DFT results

Sc<sub>4</sub>Ru<sub>7</sub>Ge<sub>6</sub> [Im-3m, no. 229] was studied in LDA, where its mean atomic volume equals 15.0 Å3/atom.

SrCu<sub>6</sub>As<sub>4</sub> [P-6m2, no. 187] was studied in r2SCAN, where its mean atomic volume equals 16.0 Å3/atom.

ScInS<sub>3</sub> [Cmc2<sub>1</sub>, no. 36] was studied in HSE06+D3, where its mean atomic volume equals 22.3 Å3/atom.

KIn<sub>4</sub> [I4/mmm, no. 139] was studied in r2SCAN, where its mean atomic volume equals 29.9 Å3/atom.

Within r2SCAN, ScTi<sub>2</sub>N [Cmmm, no. 65] is found to have a mean atomic volume of 15.1 Å3/atom.

Cs<sub>2</sub>V<sub>3</sub>O<sub>8</sub> [P4bm, no. 100] was studied in r2SCAN, where its mean atomic volume equals 18.6 Å3/atom. When it is measured, the volume is 18.47 Å³/atom (294 K, diffraction).

zinc-blende gallium bismuthide was studied in r2SCAN+rVV10, where its mean atomic volume equals 31.5 Å3/atom.

Lu<sub>3</sub>Fe<sub>2</sub>Si<sub>3</sub> [Cmcm, no. 63] was studied in r2SCAN, where its mean atomic volume equals 17.4 Å3/atom.

K<sub>2</sub>P [R-3m, no. 166] was studied in r2SCAN, where its mean atomic volume equals 31.0 Å3/atom.

Within r2SCAN+U, Na<sub>2</sub>LiMg(CO<sub>3</sub>)(PO<sub>4</sub>) [P2<sub>1</sub>/m, no. 11] is found to have a mean atomic volume of 11.2 Å3/atom.

Within r2SCAN+U, NaCaMnO4 [Cmcm] is found to have a mean atomic volume of 13.6 Å3/atom.

TiNb<sub>3</sub>O<sub>6</sub> [R-3, no. 148] was studied in r2SCAN, where its mean atomic volume equals 13.1 Å3/atom.

Ca<sub>2</sub>CoIrO<sub>6</sub> [P2<sub>1</sub>/c, no. 14] was studied in HSE06, where its mean atomic volume equals 11.5 Å3/atom.

Within r2SCAN, chalcopyrite copper gallium telluride [I-42d, no. 122] is found to have a mean atomic volume of 27.3 Å3/atom.

Within r2SCAN, CuAl2S4 [Fd-3m] is found to have a mean atomic volume of 17.3 Å3/atom.

Mg16Al13 [I-43m] was studied in r2SCAN, where its mean atomic volume equals 19.5 Å3/atom.

CsLiCdTe<sub>2</sub> [I-4m2, no. 119] was studied in r2SCAN+rVV10, where its mean atomic volume equals 33.3 Å3/atom.

Within r2SCAN, Sr<sub>2</sub>Ir<sub>5</sub>B<sub>4</sub> [Fmmm, no. 69] is found to have a mean atomic volume of 14.4 Å3/atom.

1T-NbTe2 [P-3m1] was studied in r2SCAN+rVV10, where its mean atomic volume equals 27.3 Å3/atom. Experimentally, NbTe2 (C2/m) has a volume of 26.20 Å³/atom (diffraction).

Within r2SCAN, Ti<sub>2</sub>MoCu [P4/mmm, no. 123] is found to have a mean atomic volume of 15.1 Å3/atom.

cubic barium stannate was studied in r2SCAN, where its mean atomic volume equals 14.1 Å3/atom. In experiments on it, the volume is 13.87 Å³/atom (diffraction).

Ti<sub>2</sub>NbPd [Fm-3m, no. 225] was studied in r2SCAN, where its mean atomic volume equals 16.0 Å3/atom.

Fe<sub>11</sub>O<sub>12</sub> [P-1, no. 2] was studied in r2SCAN+U, where its mean atomic volume equals 10.3 Å3/atom.

Within r2SCAN, C<sub>6</sub>H<sub>5</sub>N<sub>3</sub> [P2<sub>1</sub>/c, no. 14] is found to have a mean atomic volume of 11.3 Å3/atom.